First-principles data

Within r²SCAN+rVV10, IrBa₃N₃ (P6₃/m) is found to have a largest local moment of 0.17 Bohr magnetons, a magnetization of 0.00 T, an abs((N_↑ − N_↓)/(N_↑ + N_↓)) at E_F of 0.00 % and an E(lowest non-FM order) − E(FM) of -22 meV per magnetic atom.
The (100) surface of RhSbAs (P21/c) was studied in r²SCAN+rVV10, where its workfunction equals 4.95 eV.
Within r2SCAN meta-GGA, TaPt (Pmma) is found to have a B_0 of 263 GPa.
Within r2SCAN meta-GGA, the (1 1 1) face of B2 NiSi (Pm-3m) (without spin polarization) is found to have a workfunction of 4.71 eV. In experiments on NiSi (Pnma), the work function is 4.7 eV.
The (1 1 0) face of SnTaTi₂ (Cmcm) was studied in r2SCAN meta-GGA, where its E_surf equals 1.62 J/m^2.
Within r²SCAN+U, NiBi₂O₆ (P4₂/mnm) is found to have a total magnetic moment per atom of 0.00 μB per atom.
Within r2SCAN meta-GGA, the (1 1 0) face of MoAl₂O₆ (P4₂/mnm) is found to have an ionization potential of 7.48 eV.
Within r2SCAN meta-GGA, Y₂O₄ (C2/m) is found to have a κ_L along a at 300 K (BTE, r2SCAN) of 18.07 W/mK, a BTE-calculated b-direction phonon thermal conductivity κ_ph at 300 K in r2SCAN of 18.31 W/mK, a c-axis lattice thermal conductivity at 300 K from the Boltzmann transport equation with r2SCAN of 15.87 W/mK, a mean free path above which phonons carry half of the heat at 300 K (Boltzmann transport, r²SCAN) of 42.5 nm, an isotopically pure average lattice thermal conductivity at 300 K (r2SCAN, BTE) of 17.52 W/mK and a four-phonon contribution to the total scattering rate of heat-carrying phonons at 300 K (BTE, r2SCAN) of 3.0 %.
Within strained cells' levels (r²SCAN, without spin-orbit coupling), HfCaN₂ (R-3m) is found to have a conduction-band deformation potential of 5.0 eV.
The (1 1 6) face of Mn₂ErSi₂ (I4/mmm) was studied in r2SCAN meta-GGA, where its E_surf equals 1.78 J/m^2.
Within r²SCAN+rVV10, NaB3H8 (Pmmn) is found to have an atomic volume of 8.4 Å3/atom. Experiment gives NaB3H8 (Pmn21) a volume of 8.70 Å³/atom (173 K, diffraction).
β-HgS was studied in r2SCAN meta-GGA, where its formation energy from the elements equals -0.21 eV atom⁻¹. In experiments on HgS (F-43m), the formation enthalpy is -53.6 kJ/mol, or -0.278 eV/atom (metacinnabar, 298.15 K).
ErSiO (R-3m) was studied in r²SCAN+rVV10, where its lattice thermal conductivity along the most conductive direction at 300 K (BTE, r2SCAN) equals 19.05 W/mK.
Within r2SCAN meta-GGA, DyMn6Sn6 (P6/mmm) is found to have a mass density of 7.97 g/cc, a formation energy ΔE_cp relative to the most competing phases of 4 meV/atom and a N(E_F) of 0.53 per eV per atom.
TbZrPt6 (P4/mmm) was studied in r2SCAN meta-GGA, where its formation energy from the elements equals -1.12 eV atom⁻¹.
Within GGA-PBEsol, Al₃AuTa₂ (P6₃/mmc) is found to have a B_0 of 176 GPa.
The (3 1 1) face of Ga₂Pd (Fm-3m) was studied in r2SCAN meta-GGA, where its E_surf equals 0.92 J/m^2.
Within r²SCAN+rVV10, hexagonal Laves phase Al₂Hf is found to have a plasma frequency along the a axis of 2.12 eV, a Drude plasma frequency for E ∥ b of 2.12 eV, a Drude plasma frequency for E ∥ c of 2.46 eV and a maximum plasma frequency over all directions of 2.46 eV.
Within the Boltzmann equation for a metal (on r²SCAN's electron-phonon coupling, with PBEsol's spin-orbit correction), Bi₄Sc₅Te (I4/m) is found to have a r2SCAN electron mean free path at 300 K, including any spin-orbit correction of 11.1 nm, a resistivity due to electron-phonon scattering at 300 K of 27.42 μΩ·cm, an electrical resistivity of a square nanowire 8 nm wide at 300 K (r2SCAN, with any SOC correction) of 47.9 μΩ·cm, a τ_Drude (300 K, r2SCAN, SOC-corrected where applicable) of 20.6 fs, a ratio of worst-direction to best-direction resistivity in r2SCAN, after any SOC correction of 1.04 and a phonon-limited resistivity at 300 K along the most conductive direction (r2SCAN, with any spin-orbit correction) of 27.10 μΩ·cm.
Ti₆SrO₁₃ (P-1) was studied in r²SCANh, where its atomic volume equals 11.2 Å3/atom.
Within r²SCAN's bands fitted to HSE06's (with spin-orbit coupling), RbNaTe (P4/nmm) is found to have a band gap used in the calculation (HSE06 with spin-orbit coupling) of 2.76 eV.
Within r²SCAN's bands fitted to HSE06's (with spin-orbit coupling), Sn₂SeS (P2₁/m) (temperature: 600, bands: hse06, carriers: holes, doping: 19) is found to have a band gap used in the calculation (HSE06 with spin-orbit coupling) of 0.92 eV.
Within r2SCAN meta-GGA, Ti₄O (Pmmm) is found to have a clean-limit coherence length (r2SCAN) of 840 nm, a London magnetic penetration depth of the defect-free crystal from r2SCAN of 77 nm, a r2SCAN-calculated λ × mean-squared phonon energy of 335 meV² and an α²F-weighted log-average phonon energy from r2SCAN of 26.5 meV.
Within r2SCAN meta-GGA, Ti3AlN (Pm-3m) is found to have an atomic volume of 13.9 Å3/atom.